{"compound": "InS", "space_group": "P63mc", "method": "r²SCAN", "V/N [Å³/atom]": 27.6, "measured": "InS (Pnnm): volume = 23.29 Å³/atom (diffraction)"}
{"compound": "AlBi2FeO6", "space_group": "R3", "method": "PET-OMat-S (machine-learned potential)", "V/N [Å³/atom]": 12.1}
{"compound": "YSc2In2N5", "space_group": "R3m", "system": "R3m order with 12% unlike pairs", "method": "GGA-PBEsol", "hole effective mass (harmonic mean over directions) [m_e]": 0.480, "energy relative to the R-3m ordering with 0% unlike pairs [meV/atom]": 4.676}
{"compound": "ordered Hf0.25Zr0.75O2", "space_group": "Pmm2", "system": "+3% biaxial strain in the (010) plane", "method": "HSE06@PBE", "calculated direct band gap [eV]": 6.153}
{"compound": "Pt3Se2Te4", "space_group": "C2/m", "system": "C2/m order with 50% unlike pairs", "method": "r2SCAN+D3(BJ)", "mass density [g/cm3]": 9.695, "average nearest-neighbour interatomic distance [angstrom]": 2.602, "unit-cell parameter a [angstrom]": 12.52, "b-axis lattice constant [angstrom]": 3.942, "lattice parameter c [angstrom]": 8.763, "cell angle beta (conventional cell) [°]": 96.62}
{"compound": "Mg2SnSiO6", "space_group": "R3", "system": "+3% biaxial strain in the (0001) plane", "method": "r²SCAN", "m_e* [m_e]": 0.38}
{"compound": "purple gold (Al2Au)", "method": "GGA-PBEsol", "remark": "without LO-TO splitting", "ω_max(Γ) [cm⁻¹]": 265}
{"compound": "In5Al2P5Sb2", "space_group": "R3m", "method": "GGA-PBEsol", "E_f [eV/atom]": -0.18}
{"compound": "AlBAs2", "space_group": "Cm", "system": "+0.5% biaxial strain in the (001) plane", "method": "PET-MAD-S 1.6 (machine-learned potential)", "V/N [Å³/atom]": 19.5}
{"compound": "HfVSe4", "system": "two-dimensional crystal", "method": "GGA-PBEsol", "unit-cell parameter a [angstrom]": 3.511, "b-axis lattice constant [angstrom]": 6.099, "average nearest-neighbour interatomic distance [angstrom]": 2.536, "thickness t measured between outermost atomic centres [angstrom]": 3.219, "minimum distance from Hf to its nearest neighbors [angstrom]": 2.621, "first-shell Hf bond distance (max.) [angstrom]": 2.625}
{"compound": "ordered Mg0.5Zn0.5O", "space_group": "C2/m", "system": "-3.6% uniaxial strain along [100]", "method": "LDA", "remark": "doubtful", "hole effective mass (harmonic mean over directions) [m_e]": 0.929}
{"compound": "ordered ZnS0.5Se0.5", "space_group": "P3m1", "system": "+1% biaxial strain in the (0001) plane", "method": "GGA-PBE", "min. optical phonon freq. at Γ (imag. as negative) [cm⁻¹]": 60.98, "average high-frequency dielectric constant": 6.525, "orientationally averaged refractive index in the long-wavelength limit": 2.554}
{"compound": "γ-SnF2", "space_group": "P41212", "method": "PBE0@PBE", "calculated direct band gap [eV]": 5.546}
{"compound": "Hf3C2", "space_group": "P63/mmc", "method": "LDA", "DOS near E_F (about ±0.2 eV) [states/eV per atom]": 0.257}
{"compound": "Ti3Mo4", "space_group": "C2/m", "method": "r²SCAN", "mass density [g/cm3]": 7.879, "average nearest-neighbour interatomic distance [angstrom]": 2.669, "unit-cell parameter a [angstrom]": 10.05, "b-axis lattice constant [angstrom]": 3.152, "lattice parameter c [angstrom]": 7.094, "cell angle beta (conventional cell) [°]": 98.58}
{"compound": "BaSrRuPbO6", "space_group": "I-4", "method": "HSEsol", "magnetic moment [μ_B/atom]": 0.24}
{"compound": "LaY", "space_group": "P-6m2", "system": "at 8 GPa", "method": "LDA", "min. optical phonon freq. at Γ (imag. as negative) [cm⁻¹]": 43.69}
{"compound": "Ca3BN3", "space_group": "P4/mmm", "system": "+0.75% uniaxial strain along [100]", "method": "GGA-PBEsol", "calculated E_g [eV]": 0.45}
{"compound": "trigonal Te", "space_group": "P3121", "system": "-0.75% uniaxial strain along [11-20]", "method": "r2SCAN+D3(BJ)", "strain energy E_s [meV/atom]": 0.145, "axial stress under uniaxial loading (tensile positive) [GPa]": -0.155}
{"compound": "Sr2HfNbO6", "space_group": "P4/mmm", "method": "LDA", "E_f [eV/atom]": -3.50}
{"compound": "Ta3CN2", "space_group": "Amm2", "system": "+1% biaxial strain in the (010) plane", "method": "revPBE", "remark": "doubtful: the average over energy may be far from the value at the Fermi level itself, and can even change the other way", "DOS near E_F (about ±0.2 eV) [states/eV per atom]": 0.220}
{"compound": "In2Al2S3Se", "space_group": "Pm", "system": "-0.75% biaxial strain in the (010) plane", "method": "GGA-PBEsol", "calculated E_g [eV]": 1.31}
{"compound": "ZrSiO4", "space_group": "I41/amd", "system": "-4.5% uniaxial strain along [110], other dimensions held", "method": "PBE0@PBE", "calculated direct band gap [eV]": 8.078}
{"compound": "GaInO3", "space_group": "R32", "system": "+0.75% uniaxial strain along [0001]", "method": "MACE-MPA-0+D3(BJ) (machine-learned potential)", "strain energy E_s [meV/atom]": 0.395, "axial stress under uniaxial loading (tensile positive) [GPa]": 1.493}